Computed values

LiAlH4 (I41/a), +2% uniaxial strain along [001] by PBEsol -> calculated bandgap 3.6 eV
tungsten disulfide (WS$_2$) (P6$_3$/mmc, No. 194), +2% biaxial (0001) strain at constant perpendicular cell length by GW (G₀W₀@LDA) -> calculated bandgap 1.2 eV; vs lab value: unstrained WS2 (2H, P63/mmc): band gap = 1.3 eV (bulk)
Sb2 Sn1 Te4, two-dimensional (2D) nanosheet, strained +3% along both in-plane axes by HSE06@PBE -> calculated bandgap 0.7 eV
tin dioxide (SnO$_2$) (P2$_1$/c, No. 14), using the TiO$_2$ cell parameters by PBEsol -> calculated bandgap 2.3 eV; vs lab value: unstrained SnO2 (phase not stated): band gap = 3.6 eV (macroscopic bulk)
Al2 Ni1 Ru1 (P4/mmm, No. 123), [100] axis strained uniaxially by -1.5% by r2SCAN -> calculated bandgap 0.0 eV
Bi1 Cs1 O6 Zr2 (P4/mmm, No. 123) by HSE06@PBE -> calculated bandgap 3.4 eV
P2 Pb2 S7 (C2, No. 5), [001] axis strained uniaxially by +0.5% by HSE06@PBE -> calculated bandgap 2.4 eV
Al1 As2 Ga2 P1 (Imm2, No. 44) by GW (G₀W₀@PBEsol) -> calculated bandgap 1.9 eV
Al1 B1 N1 P1 (P3m1, No. 156) by GW (G₀W₀@PBE) -> calculated bandgap 2.2 eV
Cd1 O2 Sn1 (P4mm, No. 99) by HSE06@PBE -> calculated bandgap 1.1 eV
Mo1 S4 Zr1 (P$\bar{6}$m2, No. 187), [0001] axis strained uniaxially by -0.8% by LDA -> calculated bandgap 0.0 eV
zinc silicon nitride (ZnSiN$_2$) (R3m, No. 160), biaxial ε$_∥$ = -3%, (10$\bar{1}$0) plane by PBEsol+D3(BJ) -> calculated bandgap 0.6 eV
Al1 Nb1 Os2 (Fm$\bar{3}$m, No. 225) by LDA -> calculated bandgap 0.0 eV
cubic PbTiO3 (Pm-3m), started as Pmmm by GW (G₀W₀@LDA) -> calculated bandgap 2.8 eV
As3 Hg6 P1 (R$\bar{3}$m, No. 166) by LAK -> calculated bandgap 0.0 eV
ScTe2As3Se (R3m) by vdW-DF-C09 -> calculated bandgap 0.0 eV
CdF2, sheet by HSE06 -> calculated bandgap 6.0 eV
Ga1 In1 S1 Se1 (P3m1, No. 156), P = 4 GPa by HSE06 -> calculated bandgap 1.6 eV
PZT 50/50 (Pb$_2$ZrTiO$_6$) (Pmm2, No. 25), biaxial ε$_∥$ = +1%, (100) plane by GW (G₀W₀@PBE) -> calculated bandgap 3.8 eV
O8 Si3 Sn1 (C2/m, No. 12), [010] axis strained uniaxially by +2% by HSE06@PBE -> calculated bandgap 4.8 eV
Hf2GeSiO8 (Pm) by PBEsol -> calculated bandgap 2.6 eV
Hf1 O6 Sr2 Zr1 (Fm$\bar{3}$m, No. 225) by PBEsol -> calculated bandgap 3.5 eV
indium monosulfide (InS) (I4/mcm, No. 140), [001] axis strained uniaxially by -0.75% by HSE06@PBE -> calculated bandgap 0.8 eV; vs lab value: unstrained InS (orthorhombic, Pnnm): band gap = 2.11 eV (single crystal, 10 K, optical absorption)
Ga2 In6 Se5 Te3 (Pm, No. 6), biaxial ε$_∥$ = -1%, (001) plane by HSE06@PBE -> calculated bandgap 1.0 eV
Mo1 O6 W1 (P4mm, No. 99), biaxial ε$_∥$ = +1%, (001) plane by PBE -> calculated bandgap 0.2 eV
lead hafnate (PbHfO$_3$) (P4mm, No. 99) by r2SCAN -> calculated bandgap 2.7 eV; vs lab value: PbHfO3 (perovskite, Pbam): band gap = 3.4 eV (optical measurement)
Al1 Ga2 In2 N5 (C222$_1$, No. 20), +1% uniaxial deformation along [010], cell otherwise fixed by HSE06@PBE -> calculated bandgap 1.6 eV
Bi1 Ge1 S4 Sb1 (I$\bar{4}$m2, No. 119) by PW91 -> calculated bandgap 0.0 eV
Au4 Th3 (R$\bar{3}$, No. 148) by r2SCAN -> calculated bandgap 0.0 eV
La4 S1 Se3 (Pm$\bar{3}$m, No. 221), using the Lu$_4$Se$_3$S cell parameters by r2SCAN -> calculated bandgap 0.0 eV
LaVO3 (Pm-3m) by HSE03 -> calculated bandgap 0.0 eV; vs lab value: LaVO3 (perovskite, Pnma): optical gap = 1.0 eV (approximate value)
O9 Pb3 Ti1 Zr2 (Cmmm, No. 65), P = 3 GPa by LDA -> calculated bandgap 2.4 eV